DFT results

| compound | symmetry | system | functional | remark | highest zone-center phonon frequency [cm-1] | experiment |
|---|---|---|---|---|---|---|
| tin nitride (Sn3N4) | P31c, #159 | - | r²SCAN | without LO-TO splitting | 773 | - |
| hcp palladium | - | +2% biaxial (10-10) strain at constant perpendicular cell length | EAM (force field) | without LO-TO splitting | 178 | - |
| NiSi2 | Fm-3m | at 4.5 GPa | PBEsol | without LO-TO splitting | 352 | - |
| C2 Si1 Ti1 | R3m, #160 | - | PET-OMAD-S (machine-learned potential) | without LO-TO splitting | 745 | - |
| Ga2AlPAs2 | Imm2 | - | PET-OMat-S+D3(BJ) (machine-learned potential) | without LO-TO splitting | 425 | - |
| As1 Ga1 Ir2 | P-6m2, #187 | - | PET-OMAD-S (machine-learned potential) | without LO-TO splitting | 225 | - |
| Cd1 Cl4 Zn1 | C2/m, #12 | - | PBE+D3(BJ) | without LO-TO splitting | 238 | - |
| L10 NiFe | P4/mmm, #123 | +1.5% (100) biaxial strain | PBEsol | without LO-TO splitting | 284 | - |
| carbon (C) | - | 2D sheet, uniaxial strain ε_xx = +3%, x ∥ shortest lattice vector | LDA | without LO-TO splitting | 1548 | - |
| Al2 C1 S1 | R3m, #160 | ε = +1% along [1-100], all other strain components zero | PBE | without LO-TO splitting | 716 | - |
| wurtzite cadmium sulfide | P63mc, #186 | [0001], [1-100] shear strain component = +6.75% | CHGNet 0.3.0 (machine-learned potential) | without LO-TO splitting | 271 | CdS (F-43m): highest zone-centre phonon 246 cm⁻¹ (film, 4.1 nm, 100 K, in situ resonant Raman) |
| tetragonal zirconium oxysulfide | P4/nmm, #129 | ε = -3% along [110], all other strain components zero | r²SCAN | without LO-TO splitting | 622 | - |
| Hg4 Se1 Te3 | P-43m, #215 | cell parameters taken from Cd4Te3Se | PET-OMat-S+D3(BJ) (machine-learned potential) | without LO-TO splitting | 154 | - |
| tin selenide (SnSe) | - | 2D sheet, -1% in-plane biaxial strain | PET-OMat-S (machine-learned potential) | without LO-TO splitting | 192 | - |
| Al1 Ga1 N1 P1 | Pmm2, #25 | - | PBE | without LO-TO splitting | 549 | - |
| t-zirconia | - | +3% strain applied along the [001] axis | PET-OMat-S (machine-learned potential) | without LO-TO splitting | 620 | unstrained ZrO2 (tetragonal, P42/nmc): highest zone-centre phonon 648 cm⁻¹ (powder, Raman spectroscopy) |